First-principles data

Within DFT-r2SCAN, KBePO4 (Pna21) is found to have a ΔE_f of -2.7 eV per atom.
LaFeAl4 (Pmma) was studied in DFT-r2SCAN, where its cell volume per atom equals 19 Å3/atom.
Within a learned potential (on structures that it relaxed and DFT didn't), Fe₂WO₆ (P4₂/mnm, No. 136) (ion: H, by: interstitial, directions: 3) is found to have an E_m (H_i, 3D, MLIP) of 1.135 eV.
A (235̄2)-oriented surface of Zr₁₉C₁₈O (R3̄, No. 148) was studied in DFT-r2SCAN, where its energy of fluorine adsorption with the regularized-restored SCAN (r²SCAN) functional equals -1.558 eV.
LiCu₂ (Fd3̄m, No. 227) was studied in DFT-r2SCAN, where its net spin moment equals 0.0 μB per atom.
A (3 1 0)-oriented surface of Pd₁₆B₃ (C2/c, No. 15) was studied in DFT-r2SCAN, where its surface formation energy equals 1.6 J m⁻².
Within DFT-r2SCAN, Y₆Bi₁₇VO₃₆ (P1, No. 1) is found to have an incompressibility of 54 GPa.
2H-molybdenum(IV) sulfide was studied in r2SCAN+rVV10, where its ΔE_f equals -1.0 eV per atom. In experiments on MoS2 (P63/mmc), the formation enthalpy is -275 kJ/mol, or -0.95 eV/atom (298 K).
Within DFT-r2SCAN, Zr6NiGa2 (P-62m) is found to have a net spin moment of 0.1 μB per atom.
CaNi₆Zn₆ (Immm, No. 71) was studied in DFT-r2SCAN, where its ΔE_f equals -0.2 eV per atom.
Within RPBE, a (2 0 1̄)-oriented surface of Ru₂O₅ (C2/c, No. 15) is found to have an adsorption energy of atomic oxygen at the GGA-RPBE level of 2.40 eV.
Nb2Se (P4/nmm) was studied in optB86b-vdW, where its cell volume per atom equals 19 Å3/atom. Measurements on Nb2Se (C2/m) find a volume of 18.51 Å³/atom (diffraction).
2H-CuAlO2 (P63/mmc) was studied in DFT-PBEsol, where its incompressibility equals 182 GPa. Experiment gives CuAlO2 (R-3m) a bulk modulus of 200 GPa (high-pressure X-ray diffraction).
Within DFT-PBEsol, a (101̄0)-oriented surface of LaMgPd (P6̄2m, No. 189) is found to have a surface formation energy of 1.0 J m⁻².
Within r2SCAN+rVV10, Ag₂ZnIn₂S₅ (Cm, No. 8) is found to have an incompressibility of 65 GPa.
Within DFT-r2SCAN, Ga10Ge2O19 (Cmc21) is found to have a ΔE_f of -2.0 eV per atom.
Within DFT-r2SCAN, a dilute Sn solute in rock-salt TiN (Fm-3m) is found to have a ΔH_sol(Sn on Ti site) of 4.07 eV, a Ti-site substitutional solution enthalpy of Sn at solute saturation of 4.07 eV, a volume change per Sn atom substituting for Ti of 6.7 Å3 and an E_b(Sn_Ti–vacancy) of 0.24 eV.
Within DFT-r2SCAN, NaAc3Pt8 (R3m) is found to have a modulus of elasticity in shear of 51 GPa and an E of 136 GPa.
lanthanum hexaboride (Pm3̄m, No. 221) was studied in r2SCAN+rVV10, where its incompressibility equals 183 GPa. In experiments on it, the bulk modulus is 173 GPa (CaB6 type).
Within r2SCAN+rVV10, gamma-indium monoselenide (R3m, No. 160) is found to have an incompressibility of 28 GPa. In the lab, it shows a bulk modulus of 34.6 GPa (the Reuss average, a lower bound, from the elastic constants).
Within DFT (LDA), Ru₇B₃ (P6₃mc, No. 186) is found to have a cell volume per atom of 11 Å3/atom. As measured, it has a volume of 11.37 Å³/atom (diffraction).
Within DFT-r2SCAN, the (210) surface of ScIrAl (Pnma) is found to have an E_vac − E_F of 4.0 eV.
La₅B₂N₆ (C2/m, No. 12) was studied in DFT-r2SCAN, where its surface energy of the easiest face's energetically favored termination at the upper limit of the N chemical potential equals 0.98 J m⁻² and its electron work function for the energetically most favorable surface orientation and termination in the nitrogen-rich limit equals 1.64 eV.
Within DFT-r2SCAN, a (1 3 2)-oriented surface of La₂PdCu₅ (Cmcm, No. 63) is found to have an E_vac − E_F of 3.4 eV.
Within r2SCAN+rVV10, ScSe₂S (P2₁/m, No. 11) is found to have a cell volume per atom of 22 Å3/atom.
Within DFT-r2SCAN, In31RuO32 (I4mm) is found to have a cell volume per atom of 18 Å3/atom.
Within DFT-HSE06, CdZn₄O₅ (I4̄m2, No. 119) is found to have a calculated minimum direct energy gap of 1.90 eV, a density of 5.93 g/cm³ and a ΔE vs. competing phases of 30 meV/atom.
Within DFT-r2SCAN, Ti3Ge2 (P4/mbm) is found to have an incompressibility of 139 GPa.
Within DFT-r2SCAN, Hg3Al2Se6 (C2) is found to have a r2SCAN high-frequency relative permittivity of 7.58.
A (0001)-oriented surface of Co₂Al₅ (P6₃/mmc, No. 194) was studied in RPBE, where its adsorption energy of atomic hydrogen at the GGA-RPBE level equals -0.505 eV, its adsorption energy of CO calculated with the RPBE functional equals -0.84 eV and its DFT-RPBE adsorption energy of atomic hydrogen minus that of CO equals 0.33 eV.
Within DFT-r2SCAN, a (3 1 0)-oriented surface of GaAl₃As₄ (P4̄3m, No. 215) is found to have a surface formation energy of 1.1 J m⁻².
Within DFT-r2SCAN, a (2 0 1̄)-oriented surface of BiCu₄Al₃(SO₄)₈ (C2/m, No. 12) is found to have an E_vac − E_VBM of 5.4 eV.